DFT results

r2SCAN run on defect chalcopyrite zinc gallium sulfide finished: conduction-band effective mass = 0.25 m0
rev-vdW-DF2 run on trigonal NbWS3Te (No. 156) finished: electronic density of states near the Fermi level (within about 0.2 eV) = 0.726 states/eV per atom
PBE run on trigonal MnZn4S5 (No. 156) finished: maximum spin magnetic moment on a single atom = 4.198 Bohr magnetons
PBE run on Al2NP (R3m) finished: ΔE_f = -0.68 eV atom⁻¹
rev-vdW-DF2 run on monoclinic WMo3S4Te4 (No. 6) finished: unit-cell edge length a = 5.763 Å, lattice constant b = 3.345 Å, lattice parameter c = 13.57 Å, volumetric mass density = 7.047 g/cm^3, mean nearest-neighbor separation = 2.520 Å, lattice angle β of the conventional cell = 90.07 degrees
GFN1-xTB (tight binding) run on Ge2SiC (Cm), +4.5% uniaxial strain along [001] finished: electronic density of states near the Fermi level (within about 0.2 eV) = 0.089 states/eV per atom, strain energy per atom = 16.09 meV/atom, uniaxial normal stress (compression negative) = 6.283 GPa
GW (G₀W₀@PBE) run on tetragonal KLiTe (No. 129), +3% biaxial strain in the (001) plane, other dimensions held finished: calculated bandgap = 3.74 eV
PET-OMat-S (machine-learned potential) run on tetragonal Sr2CoAg (No. 123) finished: single-crystal elastic constant C44 = 14.51 GPa, Poisson's ratio from the Hill-averaged bulk and shear moduli = 0.267, polycrystalline longitudinal sound velocity = 2.986 km s⁻¹, transverse wave speed c_T in a polycrystalline solid = 1.685 km s⁻¹, Debye temperature from elastic wave velocities = 185.2 K
PBE run on hexagonal barium zirconium trisulfide (No. 194) finished: ΔE_f = -1.77 eV atom⁻¹
rigid-ion Morse (force field) run on orthorhombic MgZn3O4 (No. 38) finished: volume per atom = 12.3 Å³ per atom
PBEsol run on trigonal CdHgZn2S4 (No. 156) (remark: doubtful) finished: static ε_r = 11.8
LDA run on orthorhombic SnGeSe2 (No. 31) finished: volume per atom = 23.6 Å³ per atom
MACE-MPA-0 (machine-learned potential) run on monoclinic AgMnAsS3 (No. 9) (remark: not the ground state) finished: ΔE_f = -0.27 eV atom⁻¹
PBEsol run on cubic SnPb3S4 (No. 221) (remark: without LO-TO splitting) finished: maximum zone-center phonon frequency (no LO-TO splitting) = 130 cm⁻¹
rev-vdW-DF2 run on orthorhombic AlB3N4 (No. 25) finished: volume per atom = 9.6 Å³ per atom
LDA run on rhombohedral potassium lutetium sulfide (No. 166) finished: volume per atom = 23.0 Å³ per atom; vs expt.: volume = 24.61 Å³/atom (301 K, diffraction)